orthorhombic CaMg2MnSe4 [Fmmm] by DFT-LDA -> calculated electronic band gap 0.89 eV
monoclinic AuGaSe2 [C2/m], in the AuAlSe2 lattice by rev-vdW-DF2 -> calculated electronic band gap 0.00 eV
beta-quartz SiO2 by RS-DDH -> calculated electronic band gap 9.99 eV; vs experimental value: SiO2 (phase not stated): band gap 9.0 eV (indirect)
CrAsS4, sheet, on the lattice of CrPS4 by HSE -> calculated electronic band gap 1.39 eV
Ba5SrTi4O14 [Amm2], -0.5% uniaxial strain along [001] by HSE -> calculated electronic band gap 3.37 eV
rhombohedral Rb2CaSe2O8 [R-3m], ε_biax = -1.5% in the (0001) plane by vdW-DF-C09 -> calculated electronic band gap 3.88 eV
trigonal Hf4NbS8Te2 [P3m1], +2% axial strain along [11-20] at fixed cross-section by HSE -> calculated electronic band gap 0.00 eV
cubic MoBr3 [Pm-3m] by SCAN (remark: not the ground state; doubtful: the result may owe much to the strain of another method's geometry) -> calculated electronic band gap 0.00 eV
B8 BaO, in the RaO lattice by r2SCAN+SOC -> calculated electronic band gap 2.81 eV; vs experimental value: unstrained BaO (NaCl structure, Fm-3m): band gap 3.98 eV (2 K, direct, at X)
CsPtO6I [P312] by TPSSh -> calculated electronic band gap 3.06 eV
trigonal NbW3S3Se5 [P3m1], pressurized to 1 GPa by HSE06+D3(BJ) -> calculated electronic band gap 0.00 eV
tetragonal CaNi2Sb2 [I4/mmm] by r²SCAN -> calculated electronic band gap 0.00 eV
tetragonal Lu3O4I [P4/mmm] by HSE -> calculated electronic band gap 2.56 eV
Ga2PAs [P-4m2] by PBE0@PBE -> calculated electronic band gap 2.62 eV; vs experimental value: Ga2PAs (alloy, F-43m): band gap 2.0 eV (300 K)
ScRhCoSi2 [C2], +1% uniaxial strain along [100] by GGA-PBEsol -> calculated electronic band gap 0.00 eV
tetragonal Bi2O2Te [I4/mmm] by MN12-SX -> calculated electronic band gap 0.54 eV